First-principles data

K₂SeBr₆ (Fm3̄m) by PBEsol -> volume 31 Å³/atom; vs experiment: volume = 30.91 Å³/atom (diffraction)
HfSnSSe₃ (P3m1) by LDA (remark: doubtful: it includes the strain energy of another functional's geometry) -> energy of formation -1.0 eV/atom
AlGaIn₂N₄ (Pm), +2% uniaxial strain along [010], other dimensions held by r2SCAN -> mean electron mass 0.13 m_e
InGaAsSb (P3m1) by LDA -> shear modulus (Hill average) 29.34 GPa, Young's modulus (Hill average) 75.25 GPa, elastic constant C11 101.2 GPa, elastic constant C12 41.46 GPa, elastic constant C13 28.20 GPa, elastic constant C33 120.5 GPa